formula  symmetry  system  theory  remark  result  observed
hexagonal AsBBa<sub>3</sub>O<sub>3</sub>  P6<sub>3</sub>/mmc  -  r2SCAN  -  mean free path above which phonons carry half of the heat at 300 K (Boltzmann transport, r²SCAN) 20.5 nm; average lattice thermal conductivity κ<sub>L</sub> at 300 K without isotope scattering (Boltzmann transport equation, r2SCAN) 1.69 W/mK; τ<sub>4ph</sub>⁻¹/τ<sub>tot</sub>⁻¹ for heat-carrying modes (r2SCAN-BTE, T = 300 K) 10.8 %  -
Bi2S3  Pnma  -  AMSET without the carriers' screening of phonons (r2SCAN's bands fitted to HSE06's, with spin-orbit coupling)  -  p-type carrier mobility at 600 K computed with AMSET 2 cm² V⁻¹ s⁻¹; (S²σ)_max for hole doping (AMSET, T = 600 K) 6.4 μW/(cm K²); p-type Seebeck coefficient S (10¹⁹ cm⁻³, 600 K, AMSET) 500 uV/K; peak p-type ZT at 600 K with an assumed lattice thermal conductivity 0.29; μ<sub>h</sub> (AMSET, 600 K, second-best axis) 3 cm² V⁻¹ s⁻¹; Fröhlich scattering rate for holes in the pristine material at 600 K 383.6 per ps  -
rhombohedral gadolinium tungsten oxide Gd<sub>6</sub>WO<sub>12</sub>  R-3  -  r2SCAN  -  calculated Kane parameter E<sub>p</sub> for the transition across the lowest direct bandgap 0.02 eV  -
orthorhombic silver magnesium aluminum telluride AgMg<sub>2</sub>AlTe<sub>4</sub>  Pmn2<sub>1</sub>  -  r2SCAN  -  enthalpy of formation -0.74 eV/atom  -
Ca4MgSn3  I4/mcm  -  r2SCAN+rVV10, from the Fermi surface  -  ⟨ω<sub>p</sub>⟩ 1.86 eV  -
α-ZnP2O6  C2/c  -  r2SCAN  -  ω<sub>max</sub>(Γ) without LO-TO splitting 1263 cm-1; IR intensity ratio I<sub>max</sub>(770–1250 cm⁻¹)/I<sub>total</sub>(full spectrum) 23 %; band strength A of the most intense infrared absorption within 770–1250 cm⁻¹ 1510 km/mol per formula unit; summed intensity of all IR-active modes within 770–1250 cm⁻¹ per unit volume 28.56 km/mol per Å³; frequency of the most intense IR-active phonon from 770 to 1250 cm⁻¹ 890 cm-1  -
tetragonal thallium indium selenide TlIn<sub>3</sub>Se<sub>4</sub>  I422  -  r2SCAN+rVV10  -  enthalpy of formation -0.61 eV/atom  -
hexagonal Br<sub>2</sub>HLa  P6<sub>3</sub>/mmc  -  HSE06+D3  -  calculated E<sub>g</sub> (direct) 4.85 eV; volumetric mass density 5.16 g cm⁻³; energy relative to competing phases -42 meV/atom  -
rhombohedral intermetallic ScTiNi<sub>2</sub>Sn<sub>2</sub>  R3m  -  r2SCAN  -  volumetric mass density 6.82 g cm⁻³; energy relative to competing phases 6 meV/atom; cohesive energy 4.70 eV/atom; total density of states (TDOS) at E<sub>F</sub> 0.55 per eV per atom  -
LuAl3C3  P63/mmc  -  TASK  -  calculated band gap 0.62 eV  -
cubic manganese iron boride Mn<sub>3</sub>Fe<sub>20</sub>B<sub>6</sub>  Fm-3m  (100)-oriented surface  r2SCAN  -  workfunction 4.14 eV  -
La2SnO5  Pnma  -  r2SCAN  -  enthalpy of formation -3.03 eV/atom  -
monoclinic barium magnesium oxide Ba<sub>2</sub>MgO<sub>3</sub>  C2/c  (041)-oriented surface  r2SCAN  -  surface energy γ 0.73 J/m2  -
orthorhombic zirconium zinc oxide Zr<sub>3</sub>ZnO  Imma  -  r2SCAN  -  net magnetization 0.00 μ_B/atom  -
orthorhombic cadmium titanium oxide  Pnma  -  HSE06  -  mean atomic volume 10.9 Å^3/atom  CdTiO3 (Pna21): volume = 11.03 Å³/atom (diffraction)
Y2GeO2  I4/mmm  -  r2SCAN+rVV10  -  volumetric mass density 5.02 g cm⁻³; energy relative to competing phases 190 meV/atom; cohesive energy 6.40 eV/atom; total density of states (TDOS) at E<sub>F</sub> 0.35 per eV per atom  -
cubic calcium fluoride (CaF<sub>2</sub>)  Fm-3m  -  HSE06, on the structure from r2SCAN  -  HSE06 electronic dielectric constant 2.12  electronic permittivity = 2.05
tetragonal intermetallic Th<sub>2</sub>Tl  I4/mcm  -  r2SCAN  -  modulus of elasticity in shear 28 GPa; modulus of elasticity 74 GPa  -
zinc-blende boron phosphide  -  (331)-oriented surface  r2SCAN  may be polar  surface energy γ 2.42 J/m2  -
orthorhombic calcium zinc selenide CaZnSe<sub>2</sub>  Pmn2<sub>1</sub>  (121)-oriented surface  r2SCAN+rVV10  -  surface energy γ 0.64 J/m2  -
orthorhombic intermetallic Sc<sub>2</sub>GaSn<sub>3</sub>  Amm2  spin-orbit: if heavy  the Boltzmann equation for a metal (r2SCAN, scaled by Ziman's formula, with PBEsol's spin-orbit correction)  -  phonon-limited resistivity at 77 K from the Ziman formula (r2SCAN, including any spin-orbit correction) 4.72 μΩ cm  -
monoclinic AsGe<sub>2</sub>Te<sub>4</sub>  C2/m  (51-1)-oriented surface  r2SCAN+rVV10  -  surface energy γ 0.27 J/m2  -
monoclinic Mg<sub>3</sub>SeTe<sub>2</sub>  Cc  -  DD-r2SCANH with spin-orbit coupling  -  bandgap difference (lowest direct − fundamental, DD-r2SCANH) 0.00 eV  -
monoclinic AsN<sub>3</sub>Sn  P2<sub>1</sub>  -  HSE06  -  calculated E<sub>g</sub> (direct) 3.10 eV; volumetric mass density 5.13 g cm⁻³; energy relative to competing phases 575 meV/atom  -
orthorhombic BN<sub>2</sub>Ti<sub>4</sub>  Cmcm  -  r2SCAN  -  net magnetization 0.00 μ_B/atom  -
Sc4Sb3Te  Cmmm  -  r2SCAN+rVV10  -  volumetric mass density 5.55 g cm⁻³; energy relative to competing phases 8 meV/atom; cohesive energy 4.65 eV/atom; total density of states (TDOS) at E<sub>F</sub> 0.29 per eV per atom  -
Sr5Nb4O15  P-3c1  -  HSE06  -  calculated E<sub>g</sub> (direct) 4.43 eV; bandgap calculated with spin–orbit coupling (SOC) 4.39 eV  band gap = 4.04 eV (powder, diffuse reflectance onset)
tetragonal gallium bismuth arsenide Ga<sub>4</sub>Bi<sub>3</sub>As  I-42m  -  r2SCAN+rVV10  -  modulus of elasticity in shear 29 GPa; modulus of elasticity 73 GPa  -
monoclinic thallium calcium oxide Tl<sub>3</sub>Ca<sub>4</sub>O<sub>9</sub>  C2/m  -  r2SCAN, from the Fermi surface  -  ⟨ω<sub>p</sub>⟩ 0.83 eV  -
orthorhombic barium zinc oxide Ba<sub>4</sub>ZnO  Cmcm  (110)-oriented surface  r2SCAN  -  workfunction 2.30 eV  -
cubic magnesium mercury selenide Mg<sub>3</sub>HgSe<sub>4</sub>  P-43m  -  r2SCAN+rVV10  -  enthalpy of formation -1.14 eV/atom  -
chalcopyrite-type CuN<sub>2</sub>P  -  -  r2SCANh  -  electronic part of the relative permittivity (ε<sub>el</sub>) 5.58; lowest optical phonon frequency at Γ 119 cm-1; top of the phonon spectrum at Γ with the LO–TO correction applied 1144 cm-1  -